{"compound": "ordered Sc0.5Al0.5N", "space_group": "No. 123", "system": "-1% uniaxial strain along [100]", "method": "DFT (PBEsol)", "remark": "without LO-TO splitting", "maximum zone-center phonon frequency (no LO-TO splitting) [1/cm]": 630}
{"compound": "KInP2S7", "space_group": "No. 5", "method": "DFT (PBE)", "ΔEf [eV/atom]": -0.52}
{"compound": "tritin tetranitride (Sn3N4)", "space_group": "No. 159", "method": "DFT (PBEsol)", "volume [Å3/atom]": 16.9}
{"compound": "Zr2Ag intermetallic", "space_group": "No. 139", "method": "PET-MAD-S 1.6 (machine-learned potential)", "remark": "without LO-TO splitting", "maximum zone-center phonon frequency (no LO-TO splitting) [1/cm]": 204}
{"compound": "potassium lanthanum silicide (KLaSi4)", "space_group": "No. 47", "method": "DFT (PBEsol)", "DOS near EF (about ±0.2 eV) [states/eV per atom]": 0.328}
{"compound": "ordered Ge0.5Si0.5O2", "space_group": "No. 65", "method": "DFT (PBEsol)", "volume [Å3/atom]": 8.6}
{"compound": "Y4P3F3", "space_group": "No. 10", "method": "DFT (PBE)", "volume [Å3/atom]": 22.2}
{"compound": "palladium aluminum silicide (PdAl2Si2)", "space_group": "No. 164", "system": "on the lattice of PdAl2Ge2", "method": "DFT (PBE)", "DOS near EF (about ±0.2 eV) [states/eV per atom]": 0.344}
{"compound": "w-BN", "space_group": "P63mc", "method": "LAK", "computed minimum direct energy gap [eV]": 9.217, "measured": "BN (hexagonal (layered), P63/mmc): smallest direct gap 6.42 eV (film, 300 K, photocurrent excitation spectroscopy)"}
{"compound": "trigonal trimagnesium diantimonide", "system": "on the lattice of Mg3Bi2", "method": "DFT (PBEsol)", "remark": "doubtful: the gap is so narrow that the bands may be crossed or inverted", "computed bandgap [eV]": 0.05, "measured": "unstrained Mg3Sb2 (α, P-3m1): band gap 0.82 eV (298 K)"}
{"compound": "lithium nickel orthosilicate (Li2NiSiO4)", "space_group": "No. 42", "method": "PET-OMat-S (machine-learned potential)", "remark": "doubtful", "Debye temperature from elastic constants [K]": 581.6}
{"compound": "Ni3S2", "space_group": "R32", "method": "MS2", "DOS near EF (about ±0.2 eV) [states/eV per atom]": 0.406}